Calculated properties

Calculations on GaN ((0001) plane strained biaxially by -1.5%) with GFN1-xTB (tight binding) (remark: without LO-TO splitting) yield a top optical phonon of 467 cm⁻¹. Experiment gives unstrained GaN (P63mc) a highest zone-centre phonon of 692 cm⁻¹ (300 K, inelastic x-ray scattering). With r²SCAN+D3(BJ)-ATM, we obtain for MgTiO3 (P4mm) (remark: without LO-TO splitting) a top optical phonon of 828 cm⁻¹. Measurements on MgTiO3 (R-3) find a highest zone-centre phonon of 714 cm⁻¹ (powder, 293 K, Raman spectroscopy). Calculations on SiO₂ (Fd3̄m) with DFT-PBEsol (remark: without LO-TO splitting) yield a top optical phonon of 1190 cm⁻¹. In the lab, SiO2 (rutile (stishovite), P42/mnm) shows a highest zone-centre phonon of 967 cm⁻¹ (Raman scattering). With SevenNet-0 (machine-learned potential), we obtain for Al₃PAsSb (Cm) (remark: without LO-TO splitting) a top optical phonon of 377 cm⁻¹.